Computed values

## tetragonal SrTiO3 (space group I4/mcm), (100) surface, 8.2 Å film
DFT-PBE results
E_vac − E_VBM: 6.28 eV
experiment: SrTiO3 (cubic perovskite, Pm-3m): ionisation energy = 7.5 eV ((001) face, photoelectron spectroscopy)

## InGaS3 (space group C2/m), (100) slab, thickness t = 8.0 Å
DFT-PBEsol results
E_vac − E_CBM: 5.29 eV

## SnGeSi4 (space group P3m1), (11-20) surface, 4.0 Å film, hydrogen-capped
DFT (LDA) results
E_vac − E_VBM: 5.16 eV

## LiCrRu2 (space group Fm-3m), (110) surface, 8.2 Å film
DFT (LDA) results
remark: doubtful
calculated bandgap energy: 0.00 eV

## Ge5Sn2C5 (space group Pm)
DFT (r2SCAN) results
mass density: 5.782 g/cm³
average distance from each atom to its closest neighbor: 1.956 Å
a-axis length: 7.325 Å
b-axis lattice constant: 3.305 Å
unit cell dimension c: 7.972 Å
angle β between the conventional lattice vectors a and c: 100.6 deg

## Ta2Nb4C3N3 (space group P3m1), Si_C center (site 3 of 3), doped with 11.1% silicon
DFT-PBEsol results
N(E) within ~0.4 eV of EF: 0.381 states/eV per atom

## Ru3Ga4 (space group C2/m)
DFT-PBEsol results
volume per atom: 16.2 Å³ per atom

## fct CoPt, (101) slab, thickness t = 10.9 Å
WC results
N(E) within ~0.2 eV of EF: 1.207 states/eV per atom
electron spin polarization in an energy window around EF: -65.82 %
largest local magnetic moment (spin contribution): 1.988 μB

## MgPb (space group Pmma), (100) slab, thickness t = 16.0 Å
DFT (r2SCAN) results
calculated bandgap energy: 0.00 eV

## IrO2 (space group P42/mnm), (001) surface, 8.0 Å film
DFT (LDA) results
E_surf: 3.41 J/m^2

## In5As2Sb3 (space group Cm), Vac_As^0 center (site 2 of 2), 30-atom supercell, elemental reference states
DFT-PBE results
remark: doubtful
defect formation enthalpy ΔHf: 2.19 eV

## Na2HgO2 (space group I4/mmm), (100) slab, thickness t = 3.5 Å
HSE06@PBE results
calculated bandgap energy: 3.18 eV

## ZrSn3S8 (space group C2/m), ultrathin sheet, number of layers: 1
r2SCAN+D3(BJ) results
average distance from each atom to its closest neighbor: 2.563 Å
geometric thickness (center to center of the outermost atoms): 2.987 Å
a-axis length: 3.659 Å
b-axis lattice constant: 12.73 Å

## InGa2N3 (space group Cmc21), (100) slab, thickness t = 9.9 Å
PBE+D3(BJ) results
remark: doubtful: it includes the strain energy of another functional's geometry
E_surf: 1.95 J/m^2

## BN (space group F-43m), (110) surface, 6.4 Å film
DFT (r2SCAN) results
remark: doubtful: it includes the strain energy of another functional's geometry
E_surf: 2.98 J/m^2

## orthorhombic TiNiSi, (100) slab, thickness t = 9.1 Å
DFT-PBEsol results
E_vac − EF: 4.76 eV

## GaAl2P2As (space group Imm2)
DFT-PBEsol results
remark: doubtful
me*: 0.33 m_e

## HfZrSi2 (space group Pmc21)
MACE-MPA-0 (machine-learned potential) results
volume per atom: 17.3 Å³ per atom

## hexagonal ZnSe, (11-20) slab, thickness t = 6.1 Å
DFT-PBE results
average distance from each atom to its closest neighbor: 2.426 Å
vertical distance between the film's topmost and bottommost nuclei: 4.329 Å
minimum atomic pair distance r_min: 2.401 Å

## SnGeO4 (space group Cmmm), V substituting for Ge, 1 in 4
DFT-PBE results
total magnetization of the cell: 1 μB
largest local magnetic moment (spin contribution): 1.106 μB

## L10 AuAg (space group P4/mmm), (110) slab, thickness t = 4.1 Å
DFT-PBE results
E_surf: 0.89 J/m^2

## YCI (space group C2/m)
DFT (LDA) results
volume per atom: 23.1 Å³ per atom
experiment: volume = 24.03 Å³/atom (diffraction)

## AlGaN2 (space group Cm), Vac_Ga^0 center, in-plane strain: -1% biaxial, plane: (11-20), cell size: 32 atoms, μi = μi(pure element)
r2SCAN+D4 results
remark: doubtful: it includes the strain energy of another functional's geometry
defect formation enthalpy ΔHf: 7.73 eV

## HfAu2 (space group I4/mmm), Al_Hf center, 1 out of 9
DFT-PBEsol results
substitution energy: 0.66 eV